{"compound": "LiInPtSn", "space_group": "F-43m", "method": "WC", "average volume per atom [Å3/atom]": 18.0}
{"compound": "orthorhombic LaTaO4", "method": "DFT (LDA)", "average volume per atom [Å3/atom]": 13.2, "observed": "volume = 13.63 Å³/atom (diffraction)"}
{"compound": "R-phase BiFeO3", "system": "-2% equibiaxial strain in (10-10)", "method": "PET-OMat-S (machine-learned potential)", "remark": "not the ground state", "average volume per atom [Å3/atom]": 12.6, "observed": "unstrained BiFeO3 (R3c): volume = 12.47 Å³/atom (295 K, diffraction)"}
{"compound": "NbVO5", "space_group": "Cc", "system": "+4.5% uniaxial strain along [001]", "method": "DFT-PBE", "average volume per atom [Å3/atom]": 12.0}
{"compound": "GePb3", "space_group": "P-4m2", "system": "under 1 GPa", "method": "PET-OMAD-S (machine-learned potential)", "average volume per atom [Å3/atom]": 35.4}
{"compound": "CsCl-type ThAs", "method": "DFT-PBEsol", "average volume per atom [Å3/atom]": 23.4, "observed": "ThAs (Fm-3m): volume = 26.62 Å³/atom (diffraction)"}
{"compound": "AgAlO2", "space_group": "R3m", "system": "under 3 GPa", "method": "PET-OMat-S (machine-learned potential)", "average volume per atom [Å3/atom]": 10.9, "observed": "AgAlO2 (P63/mmc) at ambient pressure: volume = 11.09 Å³/atom (diffraction)"}
{"compound": "HfSnO4", "space_group": "P4/mmm", "method": "DFT-PBEsol", "average volume per atom [Å3/atom]": 10.8}
{"compound": "PtZnSi", "space_group": "P-62m", "system": "under 3 GPa", "method": "SevenNet-l3i5 (machine-learned potential)", "average volume per atom [Å3/atom]": 14.5}
{"compound": "ScVAlC", "space_group": "P-6m2", "method": "DFT-PBEsol", "average volume per atom [Å3/atom]": 13.9}
{"compound": "CdO", "space_group": "P42/mnm", "method": "PET-MAD-S 1.6 (machine-learned potential)", "average volume per atom [Å3/atom]": 16.9, "observed": "CdO (Fm-3m): volume = 12.95 Å³/atom (diffraction)"}
{"compound": "WRu3", "space_group": "Pm-3m", "method": "BLYP", "average volume per atom [Å3/atom]": 15.0}
{"compound": "Nb5N6", "space_group": "P63/mcm", "system": "-1% equibiaxial strain in (11-20)", "method": "DFT-r2SCAN", "average volume per atom [Å3/atom]": 11.0, "observed": "unstrained Nb5N6 (P63/mcm): volume = 11.02 Å³/atom (diffraction)"}
{"compound": "SiSn", "space_group": "Fm-3m", "method": "GFN1-xTB (tight binding)", "average volume per atom [Å3/atom]": 19.6}
{"compound": "MgZnO2", "space_group": "Cm", "method": "SevenNet-0 (machine-learned potential)", "average volume per atom [Å3/atom]": 12.3}
{"compound": "Sn2SiGeSe8", "space_group": "Pmmm", "method": "MACE-MPA-0 (machine-learned potential)", "average volume per atom [Å3/atom]": 26.0}
{"compound": "Y2Ga5N7", "space_group": "R-3m", "method": "DFT-PBEsol", "average volume per atom [Å3/atom]": 10.8}
{"compound": "InBNSb", "space_group": "P3m1", "method": "SevenNet-0 (machine-learned potential)", "remark": "doubtful: it relaxed to a cell whose proportions differ from the given one's by over 8%", "average volume per atom [Å3/atom]": 17.8}
{"compound": "c-BN", "system": "-1% equibiaxial strain in (001)", "method": "DFT-r2SCAN", "average volume per atom [Å3/atom]": 5.8, "observed": "unstrained BN (F-43m): volume = 5.91 Å³/atom (diffraction)"}
{"compound": "AgZn3B", "space_group": "P6/mmm", "system": "under 6 GPa", "method": "DFT-PBE", "average volume per atom [Å3/atom]": 13.3}
{"compound": "Ba2SnTiO6", "space_group": "P4/mmm", "method": "BLYP", "average volume per atom [Å3/atom]": 14.4}
{"compound": "ZrGeSi4N8", "space_group": "Pm", "method": "GFN1-xTB (tight binding)", "average volume per atom [Å3/atom]": 12.0}
{"compound": "ZrNbAu2", "space_group": "Amm2", "method": "DFT-r2SCAN", "average volume per atom [Å3/atom]": 18.6}
{"compound": "RhCo", "space_group": "R-3m", "method": "CHGNet 0.3.0 (machine-learned potential)", "average volume per atom [Å3/atom]": 12.7}